Simulation summary

At the MACE-MPA-0 (machine-learned potential) level, cubic MoO6Sr2Zn (+0.75% biaxial strain in the (110) plane) shows a volume of 13.1 Å³/atom. Measurements on unstrained MoO6Sr2Zn (I4/m) find a volume of 12.46 Å³/atom (diffraction).
At the PET-OMAD-S+D3(BJ) (machine-learned potential) level, GeSi2O6 (C2) (-1.6% uniaxial strain along [001]) shows a volume of 12.5 Å³/atom.
At the SevenNet-0 (machine-learned potential) level, HfSi4TiW2 (Pm) shows a volume of 15.1 Å³/atom.
According to LDA, Ni3PtSi4 (R3) has a volume of 11.8 Å³/atom.
According to PET-OMAD-S (machine-learned potential), S8SnTi2W (C2/m) has a volume of 19.9 Å³/atom.
According to PET-OMAD-S (machine-learned potential), 2H-Ag has a volume of 16.6 Å³/atom. Experimentally, it has a volume of 17.81 Å³/atom (diffraction).
At the PBEsol level, MgO3Zn2 (Cm) shows a volume of 11.9 Å³/atom.
According to PET-OMat-S+D3(BJ) (machine-learned potential), O6Si2Ti (C222) (+1% uniaxial strain along [100]) has a volume of 15.9 Å³/atom.
According to MACE-MPA-0 (machine-learned potential), MnNi3Al2 (I4/mmm) (I4/mmm order with 67% unlike pairs) has a volume of 12.2 Å³/atom.
At the PBEsol level, HfTa5C6 (P-3m1) (+2.4% uniaxial strain along [0001]) shows a volume of 11.3 Å³/atom.
According to r2SCAN, HfMo2 (Fd-3m) has a volume of 17.9 Å³/atom. Measurements on it find a volume of 17.90 Å³/atom (diffraction).
According to SevenNet-0 (machine-learned potential), Al3CuEr2 (R-3m) (-0.8% uniaxial strain along [0001]) has a volume of 18.9 Å³/atom.
According to r2SCAN, Tl2Te5 (I4/m) has a volume of 36.5 Å³/atom.
According to PET-OMat-S (machine-learned potential), ordered Cd0.4Zn0.6O (I-4m2) has a volume of 14.1 Å³/atom.
At the r2SCAN level, AuInLi2 (F-43m) (at 5 GPa) shows a volume of 15.8 Å³/atom. In experiments on AuInLi2 (F-43m) at ambient pressure, the volume is 16.90 Å³/atom (diffraction).
At the PBEsol level, double perovskite Ba2NiMoO6 (Fm-3m) shows a volume of 12.8 Å³/atom. When Ba2NiMoO6 (Fm-3m) is measured, the volume is 13.03 Å³/atom (diffraction).
At the PBEsol level, ordered In0.5Ga1.5O3 (Cm) (at 6 GPa) (remark: doubtful) shows a volume of 10.6 Å³/atom.
According to RPBE, HfLaLiO6Zr (I-4) has a volume of 13.8 Å³/atom.
According to MS2, ordered Ga0.5In0.5N (P4/mmm) (at 3 GPa) has a volume of 11.0 Å³/atom.
At the GFN1-xTB (tight binding) level, ordered InP0.125As0.875 (I-42m) shows a volume of 27.9 Å³/atom.
At the LDA level, AlBi2I2Pd3 (I-4m2) shows a volume of 23.9 Å³/atom.
At the r²SCAN+rVV10 level, alpha-SnO (P4/nmm) shows a volume of 17.1 Å³/atom. Experimentally, SnO (P4/nmm) has a volume of 17.46 Å³/atom (diffraction).
At the Vashishta (force field) level, O2Si (Fd-3m) (-1.2% uniaxial strain along [001]) shows a volume of 17.2 Å³/atom. As measured, unstrained O2Si (Fd-3m) has a volume of 15.04 Å³/atom (diffraction).
According to rigid-ion Morse (force field), MgZnO2 (P3m1) (P3m1 order with 17% unlike pairs) has a volume of 11.9 Å³/atom.
According to LDA, ZnZr2 (I4/mmm) has a volume of 18.9 Å³/atom.
According to r2SCAN, Ti2SeS (Imm2) has a volume of 16.0 Å³/atom.
At the PBE level, C5NbTa2Ti2 (R3m) (+0.5% biaxial strain in the (10-10) plane) shows a volume of 10.9 Å³/atom.
According to PBE+D3(BJ)-ATM, SnZrO3 (R3m) (+0.5% biaxial strain in the (0001) plane) has a volume of 14.8 Å³/atom.
According to PBE, CoMnP (Pnma) has a volume of 11.3 Å³/atom. Measurements on CoMnP (Pnma) find a volume of 11.64 Å³/atom (diffraction).
According to PBEsol, Ti2Ta2NbCo5 (P4/mmm) has a volume of 13.2 Å³/atom.
According to SevenNet-l3i5 (machine-learned potential), HfMnO6Sr2 (P4/mmm) (at 10 GPa) (remark: not the ground state) has a volume of 12.3 Å³/atom.
According to PBEsol, Co2Ni (Cm) (+1% uniaxial strain along [001]) has a volume of 10.4 Å³/atom.